HSE06 hybrid DFT run on MgCd2BeS4 (Pm) finished: computed band gap = 3.0 eV
HSE06 hybrid DFT run on alpha-SnS (Pnma), -3.6% biaxial strain in (010), no Poisson relaxation finished: computed band gap = 1.1 eV; vs lab value: unstrained SnS (herzenbergite, Pnma): band gap = 1.1 eV (indirect)
HSE06 hybrid DFT run on SrZn₂P₂ (I4/mmm) finished: computed band gap = 0.9 eV; vs lab value: SrZn2P2 (P-3m1): band gap = 1.7 eV (powder, diffuse reflectance)
HSE06 hybrid DFT run on Ti₂N₂O (I4/mmm), at the lattice parameters of Hf₂N₂O finished: computed band gap = 1.8 eV
r2SCAN+rVV10 run on ScAg₅ (P4/mmm) finished: computed band gap = 0.0 eV
HISS run on Mg₂SnSiAs₄ (I4̄) finished: computed band gap = 2.3 eV
HSE06 hybrid DFT run on Mg₃SSe₂ (Immm) finished: computed band gap = 2.9 eV
HSE06 hybrid DFT run on AgCuGa₂Te₃S (Cm), (001) plane strained biaxially by +3% finished: computed band gap = 0.4 eV
SG4 run on ScInS₂ (R3m), (0001) plane strained biaxially by -3.6% finished: computed band gap = 0.0 eV
r2SCANh+SOC run on rock-salt PbSe (Fm-3m) finished: computed band gap = 0.3 eV; vs lab value: band gap = 0.27 eV (powder, diffuse reflectance)
DD-RSH-CAM run on wurtzite ZnS, +0.75% shear, axes [0001] and [11̄00] finished: computed band gap = 4.1 eV; vs lab value: unstrained ZnS (2H, P63mc): band gap = 3.91 eV (2 K, gap at Gamma)
LDA (VWN) run on MgI₂ (P6₃mc) finished: computed band gap = 3.3 eV
DFT-LDA run on BeZn₃Se₄ (P4̄3m) finished: computed band gap = 1.7 eV
PBE0 run on In₃Al₂PSb₄ (R3m) finished: computed band gap = 1.0 eV
HSE06+D3 run on tetradymite (Te₂Bi₂S) finished: computed band gap = 0.7 eV; vs lab value: band gap = 0.22 eV (polycrystal, from the Seebeck coefficient against temperature)
DFT-LDA run on Cd₂HgZnTe₄ (Cm) (remark: doubtful: the gap is so narrow that the bands may be crossed or inverted) finished: computed band gap = 0.1 eV